Computed values

When Ge0.25Si0.75 (diamond-type random alloy, Fd-3m) is measured, the highest zone-centre phonon is 502 cm⁻¹ (film, 300 K, Raman scattering). optB86b-vdW predicts that ordered Ge0.25Si0.75 [R3m] (remark: without LO-TO splitting) has a highest-frequency Γ mode without LO–TO splitting of 488 1/cm.
DFT-r2SCAN predicts that RuVSi4 [P4/mmm] has an average DOS within approximately ±0.2 eV of the Fermi level of 0.455 states/eV per atom.
DFT-PBEsol predicts that ordered Mg0.5Zn0.5O [R-3m] (uniaxial strain ∥ [0001]: -1%) has a mean atomic volume of 9.5 Å^3/atom.
revPBE predicts that Zr3AlC2 [P6_3/mmc] (lattice parameters set to Nb3AlC2 values) has a computed bandgap energy of 0.00 eV.